r²SCAN gives C14 YOs2 in P63/mmc a near-Fermi-level density of states (DOS, window half-width ≈ 0.4 eV) of 0.871 states/eV per atom.
DFT-LDA gives C₃Cl₃N₃ in C2/c, No. 15 an electron effective mass of 2.55 m_e.
In the lab, Sn (I41/amd) shows a volume of 27.05 Å³/atom (diffraction). GFN1-xTB (tight binding) gives fcc elemental tin an atomic volume of 20.2 Å³/atom.
MS1 gives Ir4Hg3Si in I4/mmm a formation enthalpy of 0.47 eV/atom.
PET-OMat-S (machine-learned potential) predicts that MnFe₂Pt₂Pd₅ in P4mm, No. 99 has a stiffness matrix element C11 of 93.62 GPa, a stiffness matrix element C12 of -84.06 GPa, a stiffness matrix element C13 of 43.15 GPa, a stiffness matrix element C33 of 148.6 GPa and a stiffness matrix element C44 of 86.88 GPa.
Experiment gives C6H4ClNO2 (P1) at ambient pressure a volume of 11.08 Å³/atom (90 K, diffraction). DFT-LDA gives C₆H₄ClNO₂ in P1, No. 1 (at 4 GPa) an atomic volume of 8.6 Å³/atom.
HSE gives Ca₄SbBr₅ in C2/m, No. 12 a formation enthalpy of -2.00 eV/atom.
GGA-PBEsol gives Ag₆AlSn₃ in Cm, No. 8 a formation enthalpy of 0.02 eV/atom.